Simulation summary

We ran DFT (LDA) on B2 CoFe (at 12 GPa) and found that its magnetic moment per atom is 2.11 μB/atom. In experiments on Fe0.5Co0.5 (Pm-3m) at ambient pressure, the saturation moment per atom is 2.42 μB (magnetization).

We ran DFT (LDA) on VFeS2F2 (Pmm2) (at 8 GPa) and found that its magnetic moment per atom is 0.00 μB/atom.

When Ba2FeNbO6 (P4/mmm) (+3% uniaxial strain along [100], other dimensions held) is calculated with DFT-PBEsol (remark: not the ground state), the magnetic moment per atom is 0.41 μB/atom.

When CoNi4Cu5 (P-6m2) (at 20 GPa) is calculated with DFT-PBEsol (remark: doubtful), the magnetic moment per atom is 0.15 μB/atom.

When PdCo3 (R-3m) is calculated with PW91, the magnetic moment per atom is 1.35 μB/atom.

We ran DFT-PBE on Fe2Pt3PdNi2 (Pmm2) (uniaxial strain ε = -2.4% along [001]) and found that its magnetic moment per atom is 1.16 μB/atom.

When RhCoAu2 (C2/m) (lattice fixed to that of RhCoPt2) is calculated with DFT-r2SCAN, the magnetic moment per atom is 0.69 μB/atom.

We ran PBE+U on CrNbF6 (I4/mmm) ((001) biaxial strain, ε_∥ = +4.5%, ε_⊥ = 0) and found that its magnetic moment per atom is 0.38 μB/atom.

We ran PBE+D3(BJ) on NiPS3 (C2/m) (-1% uniaxial strain along [100]) and found that its magnetic moment per atom is 0.00 μB/atom.

We ran DFT-PBE on thallium manganese trifluoride (Pm-3m) (remark: not the ground state) and found that its magnetic moment per atom is 1.00 μB/atom.

We ran PBE+U on YCuMn3O8 (P3m1) and found that its magnetic moment per atom is 0.69 μB/atom.

We ran LDA (VWN) on NiAs-type chromium monoarsenide (P63/mmc) and found that its magnetic moment per atom is 1.06 μB/atom. Experiment gives CrAs (zincblende, F-43m) a saturation moment per atom of 1.5 μB (film, 300 K, epitaxial on GaAs(001), field in plane, SQUID magnetometry).

We ran DFT-HSE06 on VWSe5 (Pmn21) (at 2.5 GPa) and found that its magnetic moment per atom is 0.14 μB/atom.

When FePt2Ni (P4/mmm) is calculated with DFT (LDA), the magnetic moment per atom is 1.10 μB/atom.

When RhCo4Ni (P3m1) is calculated with DFT (LDA), the magnetic moment per atom is 1.23 μB/atom.

When Cu3Fe3SSe5 (P3m1) (biaxially strained by +2% in the (0001) plane) is calculated with rev-vdW-DF2, the magnetic moment per atom is 0.64 μB/atom.

We ran DFT (LDA) on L12 Ni3Fe (Pm-3m) (at 5 GPa) and found that its magnetic moment per atom is 1.15 μB/atom. As measured, Fe0.25Ni0.75 (Pm-3m) at ambient pressure has a saturation moment per atom of 1.22 μB (single crystal, 300 K, atomically ordered, volume magnetization).

When Eu5Al5Sn (P-6m2) is calculated with PBE+U, the magnetic moment per atom is 0.00 μB/atom.

We ran DFT-PBE on MnCoNi6 (P4/mmm) (under +4.5% shear between [100] and [001]) and found that its magnetic moment per atom is 1.14 μB/atom.

We ran DFT (LDA) on TaMnRuAl (F-43m) (biaxially strained by -1% in the (001) plane) and found that its magnetic moment per atom is 0.19 μB/atom.

We ran DFT-r2SCAN on gamma′-Fe4C (Pm-3m) and found that its magnetic moment per atom is 2.13 μB/atom.

When ZnNiF5 (P21/c) is calculated with PBE+U, the magnetic moment per atom is 0.00 μB/atom.

When Pd2CoF6 (P42/mnm) is calculated with DFT-r2SCAN, the magnetic moment per atom is 0.11 μB/atom.

We ran LAK on Fe3Mn6GeSi2 (P-3m1) (biaxially strained by -0.75% in the (0001) plane) and found that its magnetic moment per atom is 1.98 μB/atom.